First-principles data

| compound | symmetry | case | method | atomic volume [A^3/atom] | measured |
|---|---|---|---|---|---|
| CdSnGe₂P₃As | P1, triclinic | - | MACE-MPA-0 (machine-learned potential) | 24 | - |
| Ti₂Co₄GaAl | P4/mmm, tetragonal | P4/mmm-ordered, unlike-pair fraction 33% | r2SCAN meta-GGA | 12 | - |
| C₆H₅FN₂ | P1̄, triclinic | 6 GPa | PET-MAD-S 1.6+D3(BJ) (machine-learned potential) | 8 | - |
| alpha-TiPt | - | +4.5% [010] uniaxial strain | WC | 16 | unstrained TiPt (Pm-3m): volume 16.26 Å³/atom (diffraction) |
| HfRhPb | Pnma, orthorhombic | - | HSE06 hybrid DFT | 20 | - |
| Ca₄SSe₃ | R3̄m, rhombohedral | - | GGA-PBEsol | 25 | - |
| V3Ru3Ga2 | R3m | - | r2SCAN+SOC | 13 | - |
| Fe₇Ge | Fm3̄m, cubic | - | r2SCAN meta-GGA | 12 | - |
| dinitrogen monoxide | Pnma, orthorhombic | 2 GPa | rev-vdW-DF2 | 13 | - |
| PdAu3Ga6 | P3m1 | at 8 GPa | r2SCAN meta-GGA | 17 | - |
| MnMo₇ | P4/mmm, tetragonal | - | SevenNet-l3i5 (machine-learned potential) | 16 | - |
| Fe13Ga3 | Amm2 | at 10 GPa | PET-OMat-S (machine-learned potential) | 11 | - |
| Mg₆NiGa₂ | P6̄2m, hexagonal | - | GGA-PBEsol | 19 | - |
| CdBeSeTe | R3m | - | PBEsol+D3(BJ) | 24 | - |
| In₂B₂Al₃As₇ | R3m, rhombohedral | - | GGA-PBEsol | 22 | - |
| Pd₂AlPb | P2₁/c, monoclinic | - | PET-MAD-S 1.6 (machine-learned potential) | 18 | - |
| FeCu9Zn2 | P4/mmm | - | PET-OMat-S (machine-learned potential) | 12 | - |
| MnIrZn4 | C2/m | +0.5% uniaxial strain along [100] | r2SCAN meta-GGA | 14 | - |
| SbAl3N2P2 | P3m1 | - | OFR2 | 16 | - |
| Ga₆AlAsSb₆ | R3m, rhombohedral | 2 GPa | r2SCAN meta-GGA | 27 | - |
| Mn₂Fe₂Pt₃ | Imm2, orthorhombic | - | MACE-MPA-0 (machine-learned potential) | 14 | - |
| LaMnPtGe₂ | I4̄m2, tetragonal | under biaxial strain of -2% in the (001) plane | GGA-PBEsol | 18 | - |
| Hf₄MnRh₃ | P4/mmm, tetragonal | +2.4% [110] uniaxial strain | GGA-PBEsol | 17 | - |
| CdB₂GeO₆ | R3̄, rhombohedral | - | MACE-MPA-0 (machine-learned potential) | 10 | - |
| C2HCl5 | Pnma | +2.4% uniaxial strain along [001] | MACE-MPA-0+D3(BJ) (machine-learned potential) | 22 | - |
| Sc₂In₃AlN₆ | P3m1, trigonal | - | HSE06 hybrid DFT | 11 | - |
| TiSnS₂Se₂ | P3̄m1, trigonal | - | r2SCAN+rVV10 | 23 | - |
| columbium | - | under biaxial strain of -0.8% in the (110) plane | ADP (force field) | 18 | unstrained Nb (Im-3m): volume 17.98 Å³/atom (diffraction) |
| MgMnCu₄Zn₂ | P4/mmm, tetragonal | - | GGA-PBEsol | 13 | - |
| elemental chlorine | Pbca, orthorhombic | 6 GPa | HSE06+D3 | 22 | Cl (Cmce) at ambient pressure: volume 28.86 Å³/atom (113 K, diffraction) |
| Cu₇Ag | P6̄m2, hexagonal | under biaxial strain of +1.5% in the (101̄0) plane | GGA-PBEsol | 12 | - |
| Cu₄AlInS₆ | Cm, monoclinic | -2% [001] uniaxial strain | HSE06 hybrid DFT | 19 | - |